First-principles data

r²SCAN+U predicts that perovskite DyO3V (remark: 4f moments left out) has a saturation magnetization of 0.00 T and a min(E_non-FM) − EFM of -27 meV per magnetic atom.
DFT (r2SCAN) gives Sr5Ti5O13 (P4/m) an average volume per atom of 12.9 Å³ per atom.
DFT (r2SCAN) gives Cs2Te3 (Cmc2_1) a ρ_calc of 4.58 g/cm^3, an energy relative to competing phases of -24 meV/atom and an atomisation energy per atom of 2.55 eV per atom.
In the lab, GaInS3 (P61) shows a band gap of 2.73 eV (imaging spectroscopic ellipsometry). HSE06+D3 predicts that GaInS3 (Cmc2_1) has a theoretical bandgap energy of 2.86 eV.
DFT (r2SCAN) gives the (114) surface of Be2GeP4Pb (I-4) a surface energy per unit area of 0.80 J/m2.
DFT (r2SCAN) gives ScSe3Y (Cmcm) a rigidity modulus of 31 GPa and a tensile modulus of 82 GPa.
DFT (r2SCAN) predicts that Si4Ti5 (Pnma) has a minimum plasma frequency over all directions of 1.62 eV, an ωp (maximum over directions) of 2.17 eV, a plasma frequency along the a axis of 1.89 eV, a b-axis plasma frequency of 1.62 eV, a Drude plasma frequency for E ∥ c of 2.17 eV and a root mean square Fermi velocity of 2.02 10⁵ m/s.
When MgO5Ti2 (Cmcm) is measured, the volume is 11.37 Å³/atom (diffraction). hybrid DFT (HSE06) gives karrooite (MgO5Ti2) an average volume per atom of 11.3 Å³ per atom.
optB86b-vdW gives the (101) surface of Te3Ti (P2_1/m) a surface energy per unit area of 0.30 J/m2.
DFT (PBEsol) gives the (130) surface of AsNV3 (Cmcm) a work function φ of 4.15 eV.
DFT (r2SCAN) gives Ac2Ca5 (I4/mmm) a heat of formation of 0.00 eV per atom.
DFT (r2SCAN) gives AsInTeZn (R3m) a B0 of 53 GPa.